Computed values

compound & symmetry & case & functional & volume [A^3/atom] & observed \\
\hline
rocksalt SnAs & Fm-3m, No. 225 & under 2 GPa pressure & r2SCAN meta-GGA & 23.1 & - \\
Hf1 O8 Si2 Sn1 & P3, No. 143 & - & DFT (PBE) & 20.3 & - \\
Cd1 Se2 Sn1 & P4/mmm, No. 123 & - & r2SCAN meta-GGA & 25.0 & - \\
Li3Ti2VO6 & C2/m & - & PBE+U & 9.4 & - \\
Cu1 K1 O1 & I4/mmm, No. 139 & - & DFT (PBEsol) & 19.1 & volume 19.82 Å³/atom (diffraction) \\
Sn & Pm-3m & at 4 GPa & DFT (PBEsol) & 26.1 & Sn (I41/amd) at ambient pressure: volume 27.06 Å³/atom (298 K, diffraction) \\
Ge1 O4 Zr1 & Cmmm, No. 65 & under 4.5 GPa pressure & PW91 & 11.2 & Ge1 O4 Zr1 (I41/a) at ambient pressure: volume 10.41 Å³/atom (diffraction) \\
Nb1 Ru4 Sc2 Si4 Ta1 & Pm, No. 6 & - & PET-MAD-S 1.6 (machine-learned potential) & 15.2 & - \\
α-PbO & P4/nmm & +1.5% biaxial strain in the (001) plane & rev-vdW-DF2 & 20.6 & unstrained PbO (P4/nmm): volume 19.64 Å³/atom (2 K, diffraction) \\
Co1 Cr1 Mn2 & Pmm2, No. 25 & - & PET-OMat-S (machine-learned potential) & 10.8 & - \\
Cd4 S1 Se2 Te1 & Pm, No. 6 & +0.75% strain applied along the [010] axis & DFT (PBE) & 30.4 & - \\
B1 Ga1 P2 & P-4m2, No. 115 & - & SCAN & 15.6 & - \\